CrB-type HfAl (Cmcm) was studied in PBE, where its DOS within ~0.2 eV of E<sub>F</sub> equals 0.565 states/eV per atom and its average v<sub>F</sub> equals 4.818 10⁵ m/s. MnSnO<sub>3</sub> (R3c) (+1% biaxial strain parallel to (0001)) was studied in PBEsol (remark: doubtful), where its DOS within ~0.2 eV of E<sub>F</sub> equals 0.086 states/eV per atom. NbWSi<sub>4</sub> (Amm2) (+2.4% biaxial strain parallel to (010)) was studied in r²SCAN+rVV10, where its DOS within ~0.2 eV of E<sub>F</sub> equals 0.551 states/eV per atom. ZnAg<sub>3</sub> (P6<sub>3</sub>/mmc) was studied in LDA, where its DOS within ~0.2 eV of E<sub>F</sub> equals 0.230 states/eV per atom. IrCuAl4 (P4/mmm) was studied in LAK, where its DOS within ~0.2 eV of E<sub>F</sub> equals 0.352 states/eV per atom. Within LDA, B2 ZrPd is found to have a DOS within ~0.2 eV of E<sub>F</sub> of 1.208 states/eV per atom and an average v<sub>F</sub> of 4.720 10⁵ m/s. IrCo (R-3m) (-1.5% biaxial strain parallel to (0001)) was studied in PW91 (remark: not the ground state), where its DOS within ~0.2 eV of E<sub>F</sub> equals 1.456 states/eV per atom, its average v<sub>F</sub> equals 3.804 10⁵ m/s, its spin polarization P close to the Fermi level equals -3.01 % and its largest local spin magnetic moment μ<sub>spin</sub> equals 1.297 μB. NiCu<sub>2</sub>Al (F-43m) (6 GPa) was studied in PBE, where its DOS within ~0.2 eV of E<sub>F</sub> equals 0.387 states/eV per atom and its average v<sub>F</sub> equals 8.247 10⁵ m/s. Within PBEsol, MgLaHg2 (Fm-3m) (+1% uniaxial strain along [110]) is found to have a DOS within ~0.2 eV of E<sub>F</sub> of 0.500 states/eV per atom and an average v<sub>F</sub> of 7.112 10⁵ m/s. Within PBEsol, WMoN<sub>2</sub> (P3m1) (-0.5% biaxial strain parallel to (10-10)) is found to have a DOS within ~0.2 eV of E<sub>F</sub> of 0.335 states/eV per atom, a strain energy E<sub>s</sub> of 1.285 meV atom⁻¹ and a direction-averaged in-plane stress σ<sub>ip</sub> (positive for tension) of -4.027 GPa. Within PBE, a 2D form of W<sub>2</sub>TaS<sub>5</sub>Se is found to have a DOS within ~0.2 eV of E<sub>F</sub> of 0.338 states/eV per atom. Nb was studied in PBEsol, where its DOS within ~0.2 eV of E<sub>F</sub> equals 1.502 states/eV per atom and its average v<sub>F</sub> equals 5.656 10⁵ m/s. WReS<sub>2</sub>Se<sub>2</sub> (P3m1) was studied in rSCAN, where its DOS within ~0.2 eV of E<sub>F</sub> equals 0.490 states/eV per atom. Zr<sub>2</sub>HfN<sub>3</sub> (Immm) (with the lattice vectors of Zr<sub>2</sub>TiN<sub>3</sub>) was studied in TPSS, where its DOS within ~0.2 eV of E<sub>F</sub> equals 0.294 states/eV per atom. Within PBE, CoCuIn (P3m1) is found to have a DOS within ~0.2 eV of E<sub>F</sub> of 0.996 states/eV per atom, an average v<sub>F</sub> of 2.706 10⁵ m/s, a spin polarization P close to the Fermi level of -61.69 % and a largest local spin magnetic moment μ<sub>spin</sub> of 1.306 μB. Within PBEsol, V<sub>6</sub>GaSi (Pm-3) (-4.5% (001) biaxial strain, out-of-plane dimension fixed) is found to have a DOS within ~0.2 eV of E<sub>F</sub> of 1.329 states/eV per atom, a strain energy E<sub>s</sub> of 80.98 meV atom⁻¹ and a direction-averaged in-plane stress σ<sub>ip</sub> (positive for tension) of -25.50 GPa. Within LAK, WTa<sub>3</sub>Si<sub>4</sub> (Pmm2) is found to have a DOS within ~0.2 eV of E<sub>F</sub> of 0.409 states/eV per atom. HfMoC<sub>2</sub> (P4/mmm) was studied in PBEsol, where its DOS within ~0.2 eV of E<sub>F</sub> equals 0.397 states/eV per atom and its average v<sub>F</sub> equals 6.703 10⁵ m/s. Within PBE, YNi<sub>2</sub>B<sub>2</sub>C (I4/mmm) is found to have a DOS within ~0.2 eV of E<sub>F</sub> of 0.477 states/eV per atom, a ħω_p (directional average) of 4.536 eV, a bare in-plane plasma frequency ω<sub>p</sub>,ab of 4.745 eV, a bare c-axis plasma frequency ω<sub>p</sub>,c of 4.086 eV, a product of resistivity and electron mean free path, averaged over directions of 10.07 10⁻¹⁶ Ω m² and a resistivity–mean free path product in the basal plane of 9.210 10⁻¹⁶ Ω m². Measurements on it find a plasma energy of 4.25 eV (by reflectance and electron energy loss) and a plasma energy of 4.25 eV (reflectance and EELS). PdAu<sub>7</sub> (Cmmm) (uniaxially strained by -1% along [100]) was studied in WC, where its DOS within ~0.2 eV of E<sub>F</sub> equals 0.314 states/eV per atom and its axial stress under uniaxial loading (tensile positive) equals -0.372 GPa. FeCo2Ni (P4/mmm) was studied in PBEsol, where its DOS within ~0.2 eV of E<sub>F</sub> equals 0.936 states/eV per atom, its average v<sub>F</sub> equals 3.265 10⁵ m/s, its spin polarization P close to the Fermi level equals -54.84 % and its largest local spin magnetic moment μ<sub>spin</sub> equals 2.573 μB. AuIn (Fm-3m) was studied in r²SCAN+rVV10, where its DOS within ~0.2 eV of E<sub>F</sub> equals 0.327 states/eV per atom, its shear modulus (VRH average) equals 10.68 GPa, its Young's modulus (Voigt–Reuss–Hill average) equals 30.69 GPa, its energy relative to the P4/mmm phase equals -51.75 meV atom⁻¹ and its Hill-averaged Poisson ratio equals 0.437. Ni3Fe (I4/mmm) (-1.2% biaxial strain in the (001) plane) was studied in PBEsol, where its DOS within ~0.2 eV of E<sub>F</sub> equals 0.986 states/eV per atom, its average v<sub>F</sub> equals 2.422 10⁵ m/s, its spin polarization P close to the Fermi level equals -67.10 %, its largest local spin magnetic moment μ<sub>spin</sub> equals 2.729 μB, its strain energy E<sub>s</sub> equals 2.936 meV atom⁻¹ and its direction-averaged in-plane stress σ<sub>ip</sub> (positive for tension) equals -3.695 GPa. When unstrained Ni3Fe (phase not stated) is measured, the ordered moment is 2.97 μB (for Fe, ordered alloy, order about 0.9 assumed, neutron diffraction). NbReS2Se2 (R3m) was studied in LAK, where its DOS within ~0.2 eV of E<sub>F</sub> equals 0.623 states/eV per atom.